compound	symmetry	case	expt.	functional	remark	result
K2Au4S3	No. 59	-	-	hybrid DFT (HSE06)	-	calculated minimum direct band gap 2.36 eV
alpha-GeTe	No. 160	-	density = 6.14 g/cm³, cohesive energy = 589 kJ/mol (heats of formation)	DFT (r2SCAN)	-	calculated density 5.94 g cm⁻³; atomisation energy per atom 3.10 eV per atom
ilmenite-type MgGeO3	R-3	start: r²SCAN	MgGeO3 (Pbca): optical gap = 5.68 eV (polycrystal, 295 K, diffuse reflectance)	GW (G0W0 from r2SCAN)	-	calculated band-gap energy 6.98 eV
NaMn(CN)3	No. 148	-	-	DFT (r2SCAN)	the magnetic order is undecided	maximum local moment m_max 4.13 μB; magnetisation μ0M 0.00 T; lowest energy among non-FM spin configurations, referenced to FM -1 meV per magnetic atom
Cm2Ti2O5S2	No. 139	-	-	r2SCAN+rVV10	-	maximum local moment m_max 6.50 μB; magnetisation μ0M 0.00 T; lowest energy among non-FM spin configurations, referenced to FM -14 meV per magnetic atom
Ga3RhO6	No. 146	-	-	r2SCAN+rVV10	-	formation energy -1.82 eV per atom
NdAu5As2	No. 11	-	-	DFT (r2SCAN)	-	formation energy -0.43 eV per atom
TiGeSi	No. 43	-	-	DFT (r2SCAN)	-	magnetization M 0.00 μ_B/atom
HfOsBe	No. 189	-	-	DFT (r2SCAN)	-	cell volume per atom 14.1 Å3/atom
W4Al	No. 87	NSP calculation	-	DFT (PBE)	-	calculated density 15.94 g cm⁻³; atomisation energy per atom 7.40 eV per atom; Fermi-level density of states 0.50 per eV per atom
Ca3CoMnO6	No. 15	-	-	r2SCAN+U	-	formation energy -2.63 eV per atom
Ba2Mn2CuGaP4	No. 115	-	-	DFT (r2SCAN)	-	calculated density 5.11 g cm⁻³; energy relative to the most stable decomposition products 23 meV/atom; atomisation energy per atom 3.96 eV per atom; Fermi-level density of states 0.05 per eV per atom
Ti3Ni3BeP2	No. 189	-	-	DFT (r2SCAN)	-	calculated density 6.01 g cm⁻³; atomisation energy per atom 5.23 eV per atom; Fermi-level density of states 0.325 per eV per atom
wurtzite LiBr	-	-	LiBr (rock salt, Fm-3m): density = 3.47 g/cm³ (295 K, X-ray density)	r2SCAN+D4	-	calculated density 2.92 g cm⁻³
Pd2P2O7	No. 12	-	-	DFT (r2SCAN)	-	cell volume per atom 15.0 Å3/atom
Mg2NiRu3Sn2	P-4m2	-	-	DFT (r2SCAN)	-	formation energy -0.18 eV per atom